Calculated properties

Within rev-vdW-DF2, Ta2Nb2SeS11 (Pm) is found to have a calculated band gap E_g of 0.00 eV. Within GGA-PBEsol, the rock-salt neptunium monosulfide (110) surface (thickness t = 9.6 Å) is found to have a calculated band gap E_g of 0.00 eV. Within HSE, the (11-20) surface of ScCrAs2 (scandium chromium arsenide) (R-3m) (thickness t = 5.6 Å) is found to have a calculated band gap E_g of 0.00 eV. A 2D form of Hf4TiSSe9 (Cm) (N = 2 layers) was studied in optB88-vdW, where its calculated band gap E_g equals 0.25 eV. La4Rh4InGa intermetallic (C2/m) was studied in r²SCAN, where its calculated band gap E_g equals 0.00 eV. Y6Ag4AlGa intermetallic (I4/mmm) was studied in HSE, where its calculated band gap E_g equals 0.00 eV. Within MVS, the Y2CN2O2 (11-20) surface (P-3m1) (thickness t = 9.2 Å) is found to have a calculated band gap E_g of 3.98 eV. The (10-10) surface of Ta5Mo (P-3m1) (4.0 Å film) was studied in HSE, where its calculated band gap E_g equals 0.00 eV. Within HSEsol+SOC, the (110) surface of IrRh2Pt (P4/mmm) (3.8 Å film) is found to have a calculated band gap E_g of 0.00 eV. Ga2GeO5 (C2/c) was studied in r2SCANh, where its calculated band gap E_g equals 4.20 eV. Ba4SrPbCa2Se6S2 (P1) was studied in GGA-PBEsol, where its calculated band gap E_g equals 1.76 eV. The (110) surface of Ta2VFe (Fm-3m) (4.3 Å film) was studied in PBEsol+DMFT, where its calculated band gap E_g equals 0.00 eV. The (10-11) surface of Ni2AuIn4 intermetallic (R-3m) (thickness t = 7.2 Å) was studied in HSE12s, where its calculated band gap E_g equals 0.00 eV. Within HSE, the (110) surface of TiNbPdZn intermetallic (P4mm) (thickness t = 5.9 Å) is found to have a calculated band gap E_g of 0.00 eV. Within HSE, AuAg2In intermetallic (P-3m1) is found to have a calculated band gap E_g of 0.00 eV. The (10-10) surface of TaZn3 intermetallic (P6_3/mmc) (thickness t = 11.9 Å) was studied in HSE, where its calculated band gap E_g equals 0.00 eV. A thin film exposing the (100) face of TiNiSi2 (titanium nickel silicide) (≈11-Å-thick layer with the outermost Ti substituted by Hf, indices in the ordered crystal's lattice basis) was studied in HSE, where its calculated band gap E_g equals 0.00 eV. The (11-20) surface of IrRhZn4Si2 (iridium rhodium zinc silicide) (P-6m2) (thickness t = 8.1 Å) was studied in HSE, where its calculated band gap E_g equals 0.00 eV. Within HSEsol, the (001) surface of CaRuO3 (Pnma) (5.3 Å film) (remark: doubtful) is found to have a calculated band gap E_g of 0.64 eV. In experiments on bulk CaRuO3 (Pnma), the band gap is 0 eV (a metal, no gap). HgMg2CdTe4 (mercury magnesium cadmium telluride) (Cm) was studied in GGA-PBEsol, where its calculated band gap E_g equals 0.55 eV. Within r²SCAN, Pt3Ag2 intermetallic (R-3m) is found to have a calculated band gap E_g of 0.00 eV. Within HSEsol, a sheet of 3R-WS2 (R3m) (3 layers) is found to have a calculated band gap E_g of 1.69 eV. Experiment gives WS2 (R3m) an optical gap of 2.0 eV (nanostructure, 1 layer, 295 K, photoluminescence). Within r²SCAN, the (0001) surface of Fe3Co4Ge2 (iron cobalt germanide) (P-3m1) (thickness t = 22.1 Å) is found to have a calculated band gap E_g of 0.00 eV. Within r2SCAN+SOC, the (0001) surface of TaRh3 intermetallic (P6_3/mmc) (thickness t = 6.6 Å) is found to have a calculated band gap E_g of 0.00 eV.